Simulation summary

1. orthorhombic NbCuK<sub>2</sub>S<sub>4</sub> (space group Fddd, no. 70): a Pourbaix diagram (r²SCAN+rVV10, with tabulated energies of ions and oxides) worst-case fractional loss of atoms except O and H by dissolution or volatilisation at pH 7 for potentials from −0.7 to 0.7 V 75 %, volume of O-bearing solid corrosion products normalised to the parent volume where the parent is least stable in the −0.7 to 0.7 V window at pH 7 0.3, maximum Pourbaix decomposition energy at pH 7 from −0.7 to 0.7 V 2.20 eV atom⁻¹
2. monoclinic SnPbTl<sub>2</sub>Se<sub>4</sub> (space group C2, no. 5): a Pourbaix diagram (r²SCAN+rVV10, with tabulated energies of ions and oxides) worst-case fractional loss of atoms except O and H by dissolution or volatilisation at pH 7 for potentials from −0.7 to 0.7 V 88 %, volume of O-bearing solid corrosion products normalised to the parent volume where the parent is least stable in the −0.7 to 0.7 V window at pH 7 0.2, maximum Pourbaix decomposition energy at pH 7 from −0.7 to 0.7 V 0.64 eV atom⁻¹
3. Ag3NSeO3 (space group R3c): a Pourbaix diagram (r²SCAN, with tabulated energies of ions and oxides) worst-case fractional loss of atoms except O and H by dissolution or volatilisation at pH 7 for potentials from −0.7 to 0.7 V 40 %, volume of O-bearing solid corrosion products normalised to the parent volume where the parent is least stable in the −0.7 to 0.7 V window at pH 7 0.0, maximum Pourbaix decomposition energy at pH 7 from −0.7 to 0.7 V 2.07 eV atom⁻¹
4. orthorhombic Pd<sub>3</sub>K<sub>2</sub>S<sub>4</sub> (space group Fmmm, no. 69): a Pourbaix diagram (r²SCAN, with tabulated energies of ions and oxides) worst-case fractional loss of atoms except O and H by dissolution or volatilisation at pH 7 for potentials from −0.7 to 0.7 V 67 %, volume of O-bearing solid corrosion products normalised to the parent volume where the parent is least stable in the −0.7 to 0.7 V window at pH 7 0.0, maximum Pourbaix decomposition energy at pH 7 from −0.7 to 0.7 V 1.43 eV atom⁻¹
5. tetragonal Ir<sub>2</sub>ZnTe<sub>2</sub>Se<sub>2</sub> (space group I4<sub>1</sub>md, no. 109): a Pourbaix diagram (r²SCAN, with tabulated energies of ions and oxides) worst-case fractional loss of atoms except O and H by dissolution or volatilisation at pH 7 for potentials from −0.7 to 0.7 V 57 %, volume of O-bearing solid corrosion products normalised to the parent volume where the parent is least stable in the −0.7 to 0.7 V window at pH 7 0.0, maximum Pourbaix decomposition energy at pH 7 from −0.7 to 0.7 V 0.47 eV atom⁻¹
6. Th5O8Se2 (space group I4/mmm): a Pourbaix diagram (r²SCAN, with tabulated energies of ions and oxides) worst-case fractional loss of atoms except O and H by dissolution or volatilisation at pH 7 for potentials from −0.7 to 0.7 V 29 %, volume of O-bearing solid corrosion products normalised to the parent volume where the parent is least stable in the −0.7 to 0.7 V window at pH 7 0.9, maximum Pourbaix decomposition energy at pH 7 from −0.7 to 0.7 V 0.30 eV atom⁻¹
7. orthorhombic HgRaSe<sub>2</sub> (space group Pmc2<sub>1</sub>, no. 26): a Pourbaix diagram (r²SCAN+rVV10, with tabulated energies of ions and oxides) worst-case fractional loss of atoms except O and H by dissolution or volatilisation at pH 7 for potentials from −0.7 to 0.7 V 75 %, volume of O-bearing solid corrosion products normalised to the parent volume where the parent is least stable in the −0.7 to 0.7 V window at pH 7 0.0, maximum Pourbaix decomposition energy at pH 7 from −0.7 to 0.7 V 0.60 eV atom⁻¹
8. orthorhombic Ni<sub>3</sub>Cs<sub>2</sub>Se<sub>4</sub> (space group Fmmm, no. 69): a Pourbaix diagram (r²SCAN+rVV10, with tabulated energies of ions and oxides) worst-case fractional loss of atoms except O and H by dissolution or volatilisation at pH 7 for potentials from −0.7 to 0.7 V 100 %, volume of O-bearing solid corrosion products normalised to the parent volume where the parent is least stable in the −0.7 to 0.7 V window at pH 7 0.0, maximum Pourbaix decomposition energy at pH 7 from −0.7 to 0.7 V 0.74 eV atom⁻¹
9. BaAg2SnS4 (space group I222): a Pourbaix diagram (r²SCAN+rVV10, with tabulated energies of ions and oxides) worst-case fractional loss of atoms except O and H by dissolution or volatilisation at pH 7 for potentials from −0.7 to 0.7 V 75 %, volume of O-bearing solid corrosion products normalised to the parent volume where the parent is least stable in the −0.7 to 0.7 V window at pH 7 0.2, maximum Pourbaix decomposition energy at pH 7 from −0.7 to 0.7 V 1.96 eV atom⁻¹
10. orthorhombic AuLaOSe (space group Cmme, no. 67): a Pourbaix diagram (r²SCAN, with tabulated energies of ions and oxides) worst-case fractional loss of atoms except O and H by dissolution or volatilisation at pH 7 for potentials from −0.7 to 0.7 V 67 %, volume of O-bearing solid corrosion products normalised to the parent volume where the parent is least stable in the −0.7 to 0.7 V window at pH 7 0.0, maximum Pourbaix decomposition energy at pH 7 from −0.7 to 0.7 V 0.44 eV atom⁻¹
11. orthorhombic Bi<sub>4</sub>Te<sub>3</sub>Se<sub>3</sub> (space group Pmn2<sub>1</sub>, no. 31): a Pourbaix diagram (r²SCAN+rVV10, with tabulated energies of ions and oxides) worst-case fractional loss of atoms except O and H by dissolution or volatilisation at pH 7 for potentials from −0.7 to 0.7 V 60 %, volume of O-bearing solid corrosion products normalised to the parent volume where the parent is least stable in the −0.7 to 0.7 V window at pH 7 0.7, maximum Pourbaix decomposition energy at pH 7 from −0.7 to 0.7 V 0.76 eV atom⁻¹